Computed values

## AuCuSi (gold copper silicide) (space group No. 216)
DFT (r2SCAN) results
electron-phonon coupling constant λ: 0.478
mean free path of electrons at 300 K: 10.19 nm

## BaAgSn (space group Imm2)
DFT (PBEsol) results
remark: doubtful
electron-phonon coupling constant λ: 0.241
mean free path of electrons at 300 K: 13.49 nm

## intermetallic TaMoZn₄ (space group No. 216), lattice parameters set to ZrMoZn₄ values
DFT (PBEsol) results
electron-phonon coupling constant λ: 0.397
mean free path of electrons at 300 K: 4.256 nm

## Y₂NiP (yttrium nickel phosphide) (space group No. 38)
DFT (r2SCAN) results
electron-phonon coupling constant λ: 0.413
mean free path of electrons at 300 K: 3.904 nm

## NbWSi (space group Fmmm)
DFT (r2SCAN) results
electron-phonon coupling constant λ: 0.764
mean free path of electrons at 300 K: 2.676 nm

## Ta₂WNbC₂ (tantalum tungsten niobium carbide) (space group No. 6)
DFT (r2SCAN) results
electron-phonon coupling constant λ: 0.385
mean free path of electrons at 300 K: 7.912 nm

## ordered Ta₀.₅Nb₀.₅W₃ (space group No. 65)
DFT (r2SCAN) results
electron-phonon coupling constant λ: 0.176
mean free path of electrons at 300 K: 25.15 nm

## ordered Ba₀.₅Ca₀.₅Zn₀.₅Cd₀.₅ (space group No. 216)
DFT (r2SCAN) results
remark: doubtful
electron-phonon coupling constant λ: 0.699

## TaZrCN (space group No. 25), lattice parameters set to HfZrCN values
DFT (r2SCAN) results
electron-phonon coupling constant λ: 0.405
mean free path of electrons at 300 K: 7.855 nm

## rutile-type IrO₂, under uniaxial strain of -2% in the [110] direction
DFT (PBEsol) results
electron-phonon coupling constant λ: 0.153
mean free path of electrons at 300 K: 17.08 nm

## CuTe₂ (copper telluride) (space group No. 58)
DFT (PBEsol) results
electron-phonon coupling constant λ: 0.629
mean free path of electrons at 300 K: 4.663 nm
observed: CuTe2 (Pa-3): electron–phonon coupling constant = 0.5 (by McMillan's formula, from Tc and the Debye temperature)

## intermetallic Sc₃Ir₂Ni (space group No. 65)
DFT (r2SCAN) results
electron-phonon coupling constant λ: 0.132
mean free path of electrons at 300 K: 20.88 nm